Hf1 Pt2 S6 (C2/m)
functional: rev-vdW-DF2
harmonic mean of the directional hole effective masses: 0.765 m_e

Au4 Pb1 (I4/mmm)
functional: DFT (r2SCAN)
crystallographic density Dx: 13.65 g cm⁻³
mean nearest-neighbor separation: 2.756 Å
a: 6.857 Å
average distance from the Pb site to its 8 nearest neighbors: 3.059 Å

Cd1 O8 Zn7 (P3m1)
functional: DFT (LDA)
remark: doubtful: it includes the strain energy of another functional's geometry
enthalpy of formation: -1.55 eV per atom

P1 Pd1 Rh1 (P4/nmm)
functional: DFT-PBEsol
calculated band gap: 0.00 eV

Fe2 Ni3 Pd2 (C2/m)
functional: SOGGA
density of electronic states g(E) within roughly 0.2 eV on either side of the Fermi level: 0.969 states/eV per atom
electron spin polarization in an energy window around EF: -70.45 %
maximum atom-resolved spin moment: 2.831 μ_B

CmO2 (Fm-3m), -1% biaxial strain in the (111) plane
functional: DFT-PBEsol
maximum atom-resolved spin moment: 6.033 μ_B
elastic strain energy: 1.823 meV atom⁻¹
average of the two in-plane principal stresses (tension taken as positive): -2.233 GPa

Pt2Si (diplatinum silicide) (P63/mmc)
functional: AM05
calculated band gap: 0.00 eV

A15 Ti3Ir, +2.25% uniaxial strain along [110], other dimensions held
functional: hybrid DFT (HSE06)
calculated band gap: 0.00 eV
observed: unstrained Ti3Ir (Pm-3n): band gap 0 eV (a metal, no gap)

Ba2 Ga1 Nb1 O6 (Fm-3m)
functional: MACE-MPA-0 (machine-learned potential)
lowest zone-centre optic mode frequency (negative when imaginary): 122.4 cm^-1

In4P2BiSb (Pmm2), -0.5% uniaxial strain along [100]
functional: DFT (r2SCAN)
longest Bi–X distance (X = first-shell neighbor): 2.856 Å
mean lateral strain ε_lat: 0.133 %

TiHf2S5Se (Cm)
functional: rev-vdW-DF2
harmonic mean of the directional hole effective masses: 0.333 m_e

Sr3Ca3Ge10 (C2)
functional: hybrid DFT (HSE06)
enthalpy of formation: -0.47 eV per atom

Rh7 Si1 (Fm-3m)
functional: DFT-PBEsol
enthalpy of formation: -0.22 eV per atom

YFeSi (Pnma)
functional: DFT (r2SCAN)
density of electronic states g(E) within roughly 0.4 eV on either side of the Fermi level: 0.995 states/eV per atom

Ag1 In6 Ni1 Pd4 (I4/mmm)
functional: DFT-PBEsol
C33: 143.8 GPa
C44: 47.43 GPa
polycrystalline Poisson's ratio ν (Hill average): 0.391
longitudinal sound speed in the polycrystalline material: 3.961 km/s
transverse elastic wave velocity in the polycrystal: 1.675 km/s
ΘD (elastic): 218.7 K

anti-rutile dititanium nitride, +2.4% biaxial strain in the (100) plane, other dimensions held
functional: GFN1-xTB (tight binding)
elastic strain energy: -48.97 meV atom⁻¹
average of the two in-plane principal stresses (tension taken as positive): 6.881 GPa